Computed values

PBEsol run on tetragonal Ba2MgCl4I2 [I4/mmm], external pressure of 0.5 GPa finished: calculated band gap = 3.50 eV
PBE run on N-phase NaNbO3 finished: calculated band gap = 2.87 eV; vs lab value: NaNbO3 (Pbcm): band gap = 3.48 eV
HSE06 run on tetragonal TiO2 [P4_2/nmc], lattice parameters set to ZrO2 values finished: calculated band gap = 3.12 eV; vs lab value: unstrained TiO2 (phase not stated): band gap = 3.2 eV (bulk)
HSE06@PBE run on Ru2GeSi [P21], +1.6% uniaxial strain along [001] (remark: doubtful: the k-points may have missed a band edge, or a crossing of bands) finished: calculated band gap = 0.25 eV; vs lab value: unstrained RuSi0.5Ge0.5 (alloy, P213): band gap = 0.2 eV (electrical transport)
optB88-vdW run on In2CO [P3m1] finished: calculated band gap = 0.00 eV
r2SCAN+rVV10 run on NbSi6C7 [R3m] finished: calculated band gap = 0.00 eV
PBE run on InAlNSb [R3m], -2.25% uniaxial strain along [1-100] finished: calculated band gap = 0.00 eV
BLYP run on hexagonal BP [P-6m2] finished: calculated band gap = 0.00 eV; vs lab value: BP (zinc blende, F-43m): band gap = 2.0 eV